Calculated properties

At the r²SCAN+SOC level, ω-iron shows a density of states within about 0.2 eV of the Fermi energy of 0.676 states/eV per atom, a maximum spin magnetic moment on a single atom of 2.897 μB and a maximum magnitude of the site-projected orbital moment of 0.052 μB. When Fe (γ, Fm-3m) is measured, the ordered moment is 0.7 μB (for Fe, neutron diffraction). At the rMS-RPBEl level, RhCdTlBr<sub>6</sub> (P312, No. 149) shows a hole effective mass m<sub>h</sub>* harmonically averaged over directions of 4.273 m_0. According to DFT-LDA, Ga<sub>2</sub>In<sub>3</sub>P<sub>2</sub>As<sub>3</sub> (C2, No. 5) (remark: doubtful: it includes the strain energy of another functional's geometry) has a formation energy of -0.25 eV atom⁻¹. At the HSE12 level, Cd3Hg2Se5 (I-4m2) (+2% uniaxial strain along [100]) shows a theoretical bandgap energy of 0.95 eV. According to r²SCAN+D3(BJ)-ATM, beta-Ga2O3 (C2/m) (+3% biaxial strain in the (010) plane) has an ε<sub>∞</sub> (isotropic average) of 3.863 and a zero-frequency electronic refractive index (directional average) of 1.966. In experiments on unstrained Ga2O3 (C2/m), the refractive index is 1.92 (at 589 nm). In experiments on unstrained Ga2O3 (β, C2/m), the electronic permittivity is 3.6. According to DFT (PBEsol), Mo<sub>5</sub>CrV<sub>4</sub> (Amm2, No. 38) has a longitudinal wave velocity of the polycrystalline aggregate of 6.504 km s⁻¹, a shear sound speed (polycrystalline) of 3.249 km s⁻¹ and a Debye temperature derived from elastic moduli of 451.5 K. At the PET-MAD-S 1.6 (machine-learned potential) level, AlBP<sub>2</sub> (P-4m2, No. 115) (under 12 GPa pressure) (remark: without LO-TO splitting) shows a highest Γ-point phonon frequency of 745 1/cm. At the evGW@r²SCAN level, InCaICl<sub>2</sub> (Cmc2<sub>1</sub>, No. 36) shows a theoretical bandgap energy of 5.19 eV. According to mBEEF, TiSiSb (P4/nmm, No. 129) has a formation energy of -0.47 eV atom⁻¹. At the PET-OMAD-S (machine-learned potential) level, CuLuO<sub>2</sub> (P6<sub>3</sub>/mmc, No. 194) shows a bulk modulus of 126 GPa. At the AM05 level, K2PbZrTe4 (P2/m) (remark: without LO-TO splitting) shows a highest Γ-point phonon frequency of 161 1/cm. According to TM, InAl7N5As3 (Pm) has a mean atomic volume of 14.7 Å3/atom. At the DFT (PBEsol) level, Ba2PtSe (R-3m) shows a Debye temperature derived from elastic moduli of 179.8 K. According to vdW-DF3-opt1, tetraarsenic triselenide (R-3m, No. 166) has an elastic tensor component C<sub>44</sub> of 39.41 GPa and a Poisson's ratio (Voigt–Reuss–Hill average) of 0.247. At the HSEsol level, W<sub>2</sub>VNb (F-43m, No. 216) shows a mean atomic volume of 15.2 Å3/atom. According to WC, ordered InP<sub>0.6</sub>As<sub>0.4</sub> (Imm2, No. 44) has a theoretical minimum direct band gap of 0.184 eV. Measurements on InP0.6As0.4 (alloy, F-43m) find a band gap of 0.93 eV (film, 4 K, photoluminescence). At the HSEsol level, Cu<sub>2</sub>SiS<sub>2</sub>Te (Imm2, No. 44) (under 8 GPa pressure) shows a theoretical minimum direct band gap of 1.926 eV. According to DFT (PBEsol), RbKBaSrBr6 (R3) has a mean atomic volume of 40.4 Å3/atom. At the DFT (PBEsol) level, ordered Hg<sub>0.2</sub>Cd<sub>0.8</sub>Se (R3m, No. 160) (remark: doubtful: the gap is so narrow that the bands may be crossed or inverted) shows a theoretical minimum direct band gap of 0.025 eV. At the DFT (PBEsol) level, Ba2ErPO6 (Fm-3m) shows a net magnetic moment μ of 0.30 μ_B/atom. At the HSE06 hybrid DFT level, PdSb2 (Pnnm) (-1.2% uniaxial strain along [010]) shows a density of states within about 0.2 eV of the Fermi energy of 0.326 states/eV per atom, an elastic strain energy of 1.638 meV per atom and a σ<sub>uniaxial</sub> (tensile > 0) of -2.013 GPa. According to DFT (PBEsol), ordered Ga<sub>0.25</sub>Al<sub>0.75</sub>As (P-43m, No. 215) ((001) plane strained biaxially by -3%) has a theoretical minimum direct band gap of 1.119 eV. As measured, unstrained Ga0.25Al0.75As (alloy, F-43m) has a smallest direct gap of 2.42 eV (300 K, Schottky barrier photoresponse). At the r2SCAN meta-GGA level, GaPd<sub>2</sub>AlSr (I-4m2, No. 119) shows a density of states within about 0.2 eV of the Fermi energy of 0.470 states/eV per atom, an orientationally averaged unscreened plasma frequency of 6.006 eV, a ħω_p,ab of 6.818 eV, a direction-averaged resistivity scaling figure of merit (ρ<sub>0λ</sub>) of 11.02 10⁻¹⁶ Ω m² and a product of resistivity and electron mean free path in the ab plane of 8.568 10⁻¹⁶ Ω m². According to HSEsol, manganese(II) oxide (Cmc2<sub>1</sub>, No. 36) (remark: doubtful: it relaxed to a cell whose proportions differ from the given one's by over 8%) has a mean atomic volume of 12.8 Å3/atom. Experiment gives MnO (Fm-3m) a volume of 10.97 Å³/atom (diffraction). At the MACE-MPA-0 (machine-learned potential) level, Al<sub>2</sub>Ru (Fddd, No. 70) ((100) plane strained biaxially by -0.5%) (remark: without LO-TO splitting) shows a highest Γ-point phonon frequency of 384 1/cm. According to r2SCAN meta-GGA, CuIrBa<sub>2</sub> (R3m, No. 160) ((0001) plane strained biaxially by +1.5%) has a cell length a of 4.455 Å, a lattice constant c of 25.30 Å, a theoretical density of 6.076 g/cm3, a mean nearest-neighbor separation of 2.912 Å, a smallest first-neighbour distance of copper of 2.572 Å and a longest Cu–neighbour distance in the first coordination sphere of 2.572 Å. According to r2SCAN meta-GGA, HgCdSr<sub>4</sub>As<sub>4</sub> (Cm, No. 8) ((001) plane strained biaxially by -0.5%) has a lowest ω<sub>opt</sub>(Γ) (< 0 if imaginary) of 46.84 1/cm. At the r2SCAN meta-GGA level, KY2F7 (Cmmm) shows an ε<sub>∞</sub> (isotropic average) of 2.065 and a zero-frequency electronic refractive index (directional average) of 1.437. At the DFT (PBEsol) level, KLiCdTe2 (P3m1) shows a mean atomic volume of 31.1 Å3/atom. According to r²SCAN+D4, potassium hexafluorobromate (R-3, No. 148) has an ε<sub>s</sub> of 7.7. According to PET-OMat-S (machine-learned potential), Li<sub>4</sub>Ge<sub>4</sub>AsP<sub>3</sub> (R3m, No. 160) has an elastic tensor component C<sub>44</sub> of 23.53 GPa, a highest Γ-point phonon frequency of the simulation cell of 355.1 1/cm, a Poisson's ratio (Voigt–Reuss–Hill average) of 0.179, a longitudinal wave velocity of the polycrystalline aggregate of 4.642 km s⁻¹, a shear sound speed (polycrystalline) of 2.902 km s⁻¹ and a Debye temperature derived from elastic moduli of 356.0 K. At the HSE06 hybrid DFT level, AuGeSb (P3m1) shows a formation energy of 0.13 eV atom⁻¹.